Simulation summary

| formula | space group | system | experimental value | theory | result |
|---|---|---|---|---|---|
| trirutile cobalt tantalate | - | (001) surface, 4.5 Å thin film | - | DFT-HSE06 | largest local magnetic moment (spin contribution) 2.764 Bohr magnetons |
| orthorhombic SnTiSe4 | Imma | - | - | DFT-PBE | a-axis lattice constant 7.151 Å; length of lattice vector b 7.898 Å; cell parameter along the c axis 11.01 Å; density ρ 5.156 g/cm³; average nearest-neighbor distance 2.615 Å; shortest interatomic distance 2.578 Å |
| hexagonal Zr5Hf | P6/mmm | - | - | DFT-PBEsol | density ρ 7.975 g/cm³; average nearest-neighbor distance 2.943 Å; a-axis lattice constant 4.961 Å; cell parameter along the c axis 6.200 Å; average distance from Zr to its 11 nearest neighbors 3.143 Å; average distance from Hf to its 11 nearest neighbors 3.225 Å |
| wurtzite zinc telluride | - | (11-20) surface, 8.7 Å thin film | ZnTe (P63mc): optical gap = 3.13 eV (nanostructure, 1.5 nm, (11-20) face, UV-Vis absorption) | WC | calculated smallest direct gap 1.947 eV |